Computed values

| compound | symmetry | system | expt. | theory | remark | calculated bandgap [eV] |
|---|---|---|---|---|---|---|
| Cu3SbTe4 | I-42m | - | - | MS-B86bl | - | 0.00 |
| triclinic C22H24S2 | P-1 | at p = 3 GPa | - | optB88-vdW | - | 2.42 |
| Tl4MnSnF12 | R-3m | at 4 GPa | - | DFT-HSE06 | - | 2.76 |
| CaAuZn3 | I4mm | - | - | DFT-r2SCAN | - | 0.00 |
| tetragonal Pt2LaGe2 | - | - | Pt2LaGe2 (P21/c): band gap = 0 eV (a metal, no gap) | DFT-r2SCAN | - | 0.00 |
| trigonal Pt2VSSe5 | P3m1 | - | - | rVV10 | - | 0.00 |
| NaNbWO6 | P-421m | - | - | DFT-HSE06 | - | 3.90 |
| monoclinic C2H4O2SSe | Pc | - | - | DD-PBE0 | - | 6.00 |
| rhombohedral CuCsF6 | R-3 | +1.5% equibiaxial strain in (10-10), other strain components zero | - | r²SCAN+SOC | - | 1.29 |
| monoclinic Hg2PtPd2O8 | C2/m | - | - | HSE12 | - | 2.60 |
| monoclinic GaAs | P2/m | - | GaAs (F-43m): band gap = 1.42 eV (300 K, bulk) | DFT-r2SCAN | - | 0.00 |
| Al2InGa5As7Sb | Pm | -1% uniaxial strain along [001] | - | HSEsol | - | 0.40 |
| tetragonal Y2O | I41/amd | - | - | r²SCAN+rVV10 | - | 0.00 |
| Sn3S4Se2 | - | freestanding sheet | - | HSE06@PBE | - | 1.72 |
| Ti3MoSe8 | P-3m1 | - | - | DFT-HSE06 | - | 0.00 |
| monoclinic GeS | P21/m | - | GeS (Pnma): band gap = 1.8 eV (300 K) | DFT-HSE06 | - | 0.41 |
| monoclinic ordered Mg0.2Cd0.8S0.6Te0.1Se0.3 | Pm | at p = 6 GPa | - | DFT-r2SCAN | - | 1.42 |
| O3-RhNaO2 | - | - | band gap = 1.8 eV (298 K, UV-vis diffuse reflectance) | DFT-r2SCAN | doubtful | 1.70 |
| monoclinic ordered Cd0.5Hg0.25Mg0.25Te | Cm | - | - | r²SCANh | - | 1.41 |
| rhombohedral Zn3Pb2STe4 | R3m | in the Cd2Zn3STe4 lattice | - | DFT (LDA) | - | 0.46 |
| monoclinic C20H8S2 | P21/c | at p = 4 GPa | - | r²SCAN+rVV10 | - | 2.10 |
| monoclinic YSbCu2Te4 | P2/m | - | - | DFT-HSE06 | - | 1.59 |
| Sc6MgZnN2 | R32 | - | - | DFT-r2SCAN | - | 0.00 |
| ScGaN2 | R-3m | on the lattice of InGaN2 | - | evGW0@r²SCAN | - | 2.68 |